{"formula": "tetragonal KNaMnF4", "sg": "#123", "xc": "PBE+U", "lattice constant a [Å]": 4.211, "lattice constant c [Å]": 12.83}
{"formula": "rhombohedral GdYP2", "sg": "#166", "xc": "PET-OMat-S (machine-learned potential)", "shear modulus (Hill average) [GPa]": 51.20, "Young's modulus (Hill average) [GPa]": 126.4, "elastic constant C11 [GPa]": 143.7, "elastic constant C12 [GPa]": 40.58, "elastic constant C13 [GPa]": 53.61, "elastic constant C33 [GPa]": 130.4}
{"formula": "trigonal Zn6SSe3Te2", "sg": "#156", "xc": "Stillinger-Weber (force field)", "remark": "without LO-TO splitting", "highest zone-center phonon frequency [cm⁻¹]": 418}
{"formula": "tetragonal ZrAl", "sg": "#123", "case": "+1.6% strain applied along the [001] axis", "xc": "EAM (force field)", "energy relative to the unstrained cell [meV/atom]": 0.410, "uniaxial stress, positive in tension [GPa]": 0.416}
{"formula": "trigonal Pb2Sc2Se5", "sg": "#164", "case": "P-3m1 configuration, 43% heteroatomic pairs", "xc": "PET-OMAD-S (machine-learned potential)", "remark": "doubtful: it includes the strain energy of another functional's geometry", "energy relative to the P-3m1 order with 29% unlike pairs [meV/atom]": 24.34}
{"formula": "Mo2ZrSe6", "case": "2D sheet", "xc": "DFT-PBEsol", "formation energy [eV per atom]": -0.8}
{"formula": "tetragonal MnHgTe2", "sg": "#115", "xc": "DFT-PBEsol", "remark": "not the ground state", "density [g/cm³]": 6.567, "mean distance to the nearest neighbour [Å]": 2.725, "lattice constant a [Å]": 4.526, "lattice constant c [Å]": 6.304, "mean distance from the Mn site to its 4 nearest neighbours [Å]": 2.691}
{"formula": "B2 NiGa", "xc": "DFT-r2SCAN", "density of states within about 0.2 eV of the Fermi level [states/eV per atom]": 0.410, "mean Fermi velocity [10⁵ m/s]": 7.598}
{"formula": "trigonal Al2InGa3N3P3", "sg": "#157", "xc": "MACE-MPA-0 (machine-learned potential)", "lowest optical phonon at the zone centre (negative if imaginary) [cm⁻¹]": 90.90}
{"formula": "orthorhombic HfVTi2O8", "sg": "#65", "case": "+1.6% strain applied along the [100] axis", "xc": "DFT-PBEsol", "lattice constant a [Å]": 6.642, "lattice constant b [Å]": 6.565, "lattice constant c [Å]": 5.939, "density [g/cm³]": 5.811, "mean distance to the nearest neighbour [Å]": 1.942, "shortest distance from O to its first shell of neighbours [Å]": 1.908}
{"formula": "NiAs-type molybdenum mononitride", "measured": "MoN (P63mc): volume 10.01 Å³/atom (diffraction)", "xc": "DFT (LDA)", "volume [Å³ per atom]": 10}
{"formula": "cubic CsLiMoS4", "sg": "#216", "xc": "PET-OMat-S (machine-learned potential)", "formation energy [eV per atom]": -0.8}